DFT results

With PBEsol, we obtain for SrCa₃Cu₄ (P3m1, trigonal) (-1% strain applied along the [11̄00] axis) a calculated VBM–CBM gap of 0.00 eV.
With PBEsol, we obtain for Pd₄In₃ (R3̄, rhombohedral) a calculated VBM–CBM gap of 0.00 eV.
Measurements on Bi (phase not stated) find a band gap of 0.8 eV (monolayer, planar honeycomb bonded to SiC(0001), topologically nontrivial gap). With HSE06, we obtain for Bi-IV (-3% strain applied along the [010] axis) a calculated VBM–CBM gap of 0.00 eV.
With PBE0, we obtain for TlCrO₂Cl₂ (Pmm2, orthorhombic) (ferromagnetic (100) planes stacked antiferromagnetically) a calculated VBM–CBM gap of 3.53 eV.
Calculations on Cd₂Hg₆S₅Se₃ (P3m1, trigonal) with vdW-DF2 yield a calculated VBM–CBM gap of 0.00 eV.
Calculations on Y₂CoAgO₆ (R3̄, rhombohedral) with HSE06 (remark: doubtful) yield a calculated VBM–CBM gap of 1.62 eV.
With HSE06, we obtain for Ga2As2Se3Te3 (P2/m) (+0.5% uniaxial strain along [010]) a calculated VBM–CBM gap of 0.00 eV.
As measured, unstrained K3Li2Nb5O15 (P4bm) has a band gap of 3.2 eV (298 K). Calculations on tetragonal tungsten bronze K₃Li₂Nb₅O₁₅ (P4/mbm, tetragonal) ((110) biaxial strain, ε = +1.5%) with HISS yield a calculated VBM–CBM gap of 3.69 eV.
With vdW-DF2, we obtain for VPt3Se4Te4 (P3m1) (no spin) a calculated VBM–CBM gap of 0.00 eV.
With SCAN, we obtain for VFe (Imma, orthorhombic) (remark: doubtful) a calculated VBM–CBM gap of 0.00 eV.
Calculations on C₂₈H₂₄N₂O₄S₄ (P1̄, triclinic) (1.5 GPa) with HSEsol yield a calculated VBM–CBM gap of 1.52 eV.
Calculations on Pd4NiCuGa2 (P4/mmm) with HSEsol yield a calculated VBM–CBM gap of 0.00 eV.
Calculations on W₂Ru₃Ni (Cm, monoclinic) ((100) biaxial strain, ε = +2.4%) with optPBE-vdW yield a calculated VBM–CBM gap of 0.00 eV.
With HSE06, we obtain for Rh₅Al₃ (Cmmm, orthorhombic) (+2% biaxial strain parallel to (010), zero out-of-plane strain) a calculated VBM–CBM gap of 0.00 eV.
As measured, unstrained Ga2S3 (Cc) has a band gap of 3.2 eV. With HSE06, we obtain for Ga2S3 (Cm) (+0.8% uniaxial strain along [001]) a calculated VBM–CBM gap of 2.61 eV.
Experimentally, AgAlS2 (I-42d) has a band gap of 3.13 eV (single crystal, room-temperature gap). Calculations on AgAlS2 (R-3m) with DD-r²SCANH+SOC yield a calculated VBM–CBM gap of 3.06 eV.
With HSE06, we obtain for NiCu₂Mn₂O₆ (R3, rhombohedral) a calculated VBM–CBM gap of 1.29 eV.
With SCAN, we obtain for Zn₂LaBiO₆ (R3̄, rhombohedral) (under +3.6% shear between [112̄0] and [11̄00]) a calculated VBM–CBM gap of 2.17 eV.
Calculations on BaCr2O5 (Pmmn) (+1.5% uniaxial strain along [001]) with AK13 yield a calculated VBM–CBM gap of 0.97 eV.
Calculations on Hf₂SnSSe₅ (P3m1, trigonal) ((0001) biaxial strain, ε = -1%) with HSE06+D3 yield a calculated VBM–CBM gap of 1.00 eV.
With HSE06, we obtain for SrCaPd₂Al₆ (Amm2, orthorhombic) a calculated VBM–CBM gap of 0.00 eV.
Experimentally, unstrained InSb (F-43m) has a band gap of 0.16 eV. Calculations on InSb (Pmna, orthorhombic) (-1.5% strain applied along the [001] axis) with r²SCAN yield a calculated VBM–CBM gap of 0.00 eV.
With r²SCAN, we obtain for Mn3Sn2 (Pnma) a calculated VBM–CBM gap of 0.00 eV.
Calculations on Sn₃Ge₂Si₇ (P3m1, trigonal) with HSE06 yield a calculated VBM–CBM gap of 0.73 eV.